First-principles data

[GGA-PBEsol] Pd2InF8 (No. 12), fluorine-site chlorine (site 3 of 3), 1 in 24: average DOS within approximately ±0.4 eV of the Fermi level = 0.290 states/eV per atom
[GGA-PBEsol] VMn5Ga4(110) surface (No. 123), 6.0 Å film (remark: doubtful): magnetic moment = 1.21 μB/atom
[r²SCAN] BaAg2CuF8 (No. 82), neutral copper self-interstitial, 24-atom cell (remark: doubtful): average DOS within approximately ±0.4 eV of the Fermi level = 0.239 states/eV per atom, spin polarization P close to the Fermi level = -14.37 %, net spin magnetic moment per cell = 3.001 μ_B
[rVV10] GeS2 (P42/nmc), In substituting for Ge, 1 in 18: maximum spin magnetic moment on a single atom = 0.054 μ_B
[SOGGA] WAlO4 (No. 12): calculated bandgap energy = 1.07 eV
[GGA-PBEsol] Li2BeGe (F-43m): calculated bandgap energy = 0.20 eV
[MS-B86bl] Li3PrSb2 (No. 164) (remark: doubtful: it includes the strain energy of another functional's geometry): E_form = -0.89 eV/atom
[GGA-PBEsol] Cu3Si(111) surface (No. 221), 10.4 Å film: workfunction = 4.90 eV
[r²SCAN] Mn4GeS8 (F-43m), (001) surface, 4.6 Å film: mean nearest-neighbour (NN) spacing = 2.320 Å, extent of the slab's atomic coordinates along the surface normal = 2.834 Å, minimum nearest-neighbour distance = 2.286 Å
[r²SCAN] stannite-type Cu2CoSnS4, copper-site manganese, 1 in 8: substitution energy = -0.51 eV
[MS-B86bl] RhNi3 (No. 221): average DOS within approximately ±0.2 eV of the Fermi level = 1.273 states/eV per atom, mean Fermi velocity ⟨vF⟩ = 2.946 10⁵ m/s, spin polarization P close to the Fermi level = -50.61 %, maximum spin magnetic moment on a single atom = 0.855 μ_B
[HSE12s+SOC] Hf2VC3 (I4/mmm), (110) surface, 6.7 Å film: average DOS within approximately ±0.2 eV of the Fermi level = 0.230 states/eV per atom
[r²SCAN] Cd5SSe2Te2 (No. 8): average volume per atom = 30.5 Å³ per atom
[MS-B86bl] YSc2PtGa3Ge2 (Amm2): average DOS within approximately ±0.2 eV of the Fermi level = 0.438 states/eV per atom
[r2SCAN+D3(BJ)] In3GaAl2N6 (R3), neutral Al-on-In antisite, 24-atom cell, from the pure elements: energy of formation = -3.31 eV
[r2SCAN+SOC] rock-salt LaS (No. 225), neutral lanthanum-site vacancy, 32-atom cell: average DOS within approximately ±0.4 eV of the Fermi level = 0.513 states/eV per atom
[optB88-vdW] Nb3Pd2(101) surface (No. 139), 5.5 Å film: average DOS within approximately ±0.2 eV of the Fermi level = 1.105 states/eV per atom
[LAK] Sn5Ge3Si4 (P3m1), neutral Si vacancy (site 1 of 4), 36-atom cell, from the pure elements (remark: doubtful: it includes the strain energy of another functional's geometry): energy of formation = 0.06 eV
[DFT-LDA] CaTiO3(10-11) surface (No. 148), 13.1 Å film: calculated bandgap energy = 3.56 eV; vs experimental value: bulk CaTiO3 (Pnma): band gap 3.6 eV (approximate)
[r²SCAN] La2Fe2O3S2 (I4/mmm): average DOS within approximately ±0.2 eV of the Fermi level = 0.251 states/eV per atom, spin polarization P close to the Fermi level = -99.79 %, maximum spin magnetic moment on a single atom = 3.437 μ_B; vs experimental value: ordered moment 3.3 μB (anti-Sr2MnO2Mn2Sb2 type, tetragonal, for Fe, 1.8 K, neutron powder diffraction)
[SCAN+rVV10] HfNiGe (No. 216), neutral germanium-site vacancy, 24-atom cell, from the pure elements (remark: doubtful: it includes the strain energy of another functional's geometry): energy of formation = 4.95 eV
[TM] BaNCOI(001) surface (No. 62), 11.8 Å film (remark: doubtful: the result may have an error that comes from the set-up or the analysis): EA = 1.85 eV
[vdW-DF3-opt1] MoIr4Cu3Al4 (C2), (100) surface, 12.2 Å film: average DOS within approximately ±0.2 eV of the Fermi level = 0.572 states/eV per atom
[GGA-PBEsol] TaW2N3 (No. 156): average DOS within approximately ±0.4 eV of the Fermi level = 0.620 states/eV per atom
[HSE] SrCaSn2Te4 (No. 10), tin-site bismuth (site 1 of 2), 1 in 8: calculated occupied-unoccupied gap = 0.000 eV
[N12] Hf4C3(10-11) surface (No. 166), 11.3 Å film: calculated bandgap energy = 0.00 eV
[HISS] Y3ZnGa3Ge2(10-10) surface (No. 189), 12.2 Å film: workfunction = 2.97 eV
[r²SCAN] BaGa2Ge2(11-20) surface (No. 164), 10.8 Å film: workfunction = 3.19 eV
[mBEEF] InMn2GaO6 (No. 146): maximum spin magnetic moment on a single atom = 4.388 μ_B
[BEEF-vdW] GaAlB2P4 (No. 8) (remark: doubtful: it includes the strain energy of another functional's geometry): E_form = -0.29 eV/atom
[SevenNet-0 (machine-learned potential)] ScCo2C (No. 180), neutral cobalt-site vacancy, 36-atom cell, from the pure elements: energy of formation = 0.73 eV
[r²SCAN] La4Sb3Bi (No. 139), antimony-site tellurium (site 2 of 2), 1 in 12: average DOS within approximately ±0.4 eV of the Fermi level = 0.164 states/eV per atom